Calculated properties

Calculations on a sheet of SnGeSe2 (Pmc21) (2 layers) with rev-vdW-DF2 yield a cleavage energy of 0.52 J/m2.

With WC, we obtain for the (111) surface plane of auricupride (AuCu3) (6.4 Å slab) an E_surf of 1.73 J/m2.

Calculations on Ti3Sr2BaO9 (P-3m1) with DFT-HSE06 yield a theoretical largest gap near EF of 3.233 eV and a theoretical HOMO-LUMO energy gap ΔEHL of 3.233 eV.

Calculations on a 2D form of SnSSe (C2/m) (3 ML) with optB86b-vdW yield a VBM depth below vacuum of 6.21 eV.

With PBE+D3(BJ), we obtain for the neutral point defect V_{S} in WSTe (P-6m2) (in-plane strain: -1.2% biaxial, plane: (0001), cell size: 24 atoms, μi = μi(pure element)) (remark: doubtful) a defect formation enthalpy ΔHf of 3.89 eV.

With DFT (LDA), we obtain for the (11-20) surface plane of NbLiS3 (R-3) (9.2 Å slab) a VBM depth below vacuum of 6.40 eV.

Calculations on Si3CGe2 (P3m1) with AM05 (remark: doubtful: it includes the strain energy of another functional's geometry) yield a formation energy of 0.34 eV per atom.

With DFT-PBEsol, we obtain for the point defect W_{Mo} (next to 2 S, 1 Se and 3 Te) in a sheet of Mo4SeS3Te4 (site fraction 1/16) (remark: doubtful) a conduction band minimum below the vacuum level of 4.59 eV.

Calculations on L12 Cu3Al (Pm-3m) with DFT-PBE yield a mean density of states in a window of roughly ±0.4 eV centred on EF of 0.304 states/eV per atom, a directionally averaged bare plasma frequency of 8.794 eV, a mean ρ0 × λ over crystal directions of 7.115 10⁻¹⁶ Ω m² and a mixing energy relative to Cu and Al in the Fm-3m structure of -179.9 meV/atom.

Calculations on Bi5AlGa4 (Imm2) with DFT-PBEsol (remark: without LO-TO splitting) yield a top zone-centre optical mode of 277 cm-1.

With MACE-MPA-0+D3(BJ) (machine-learned potential), we obtain for Cd3ZnSe4 (I-42m) (remark: doubtful: it relaxed to a cell whose proportions differ from the given one's by over 8%) a formation energy of -0.46 eV per atom.

With PBE+D3(BJ), we obtain for the neutral point defect S_{Se} in Mo2S3Se (P3m1) (24 atoms/cell) a theoretical largest gap near EF of 0.718 eV and a theoretical HOMO-LUMO energy gap ΔEHL of 0.718 eV. Experimentally, Mo2S3Se (alloy, P63/mmc) has an optical gap of 1.79 eV (1 layer, photoluminescence).